[HSE06 hybrid DFT] Cs2LaUSe4 (P2/m): calculated band gap Eg = 0.92 eV
[r2SCAN meta-GGA] ZrNb2As (Cmcm): calculated band gap Eg = 0.00 eV
[r2SCAN meta-GGA] KAu(N3)4 (C2/c): calculated band gap Eg = 1.75 eV
[r2SCAN+U] RbNpCl6 (P-31c): calculated band gap Eg = 1.49 eV
[HSE06 hybrid DFT] NpAsS (P21/m): calculated band gap Eg = 0.00 eV
[GW (G0W0 from r2SCAN)] monoclinic Sr2ScSbO6: calculated band gap Eg = 6.56 eV
[r2SCAN meta-GGA] Pd4Pt4Sn (I4/mmm): calculated band gap Eg = 0.00 eV
[HSE06 hybrid DFT] BiInSe3 (R3m): calculated band gap Eg = 1.22 eV [lab value: BiInSe3 (alloy, R-3m): band gap = 0.85 eV (film, optical)]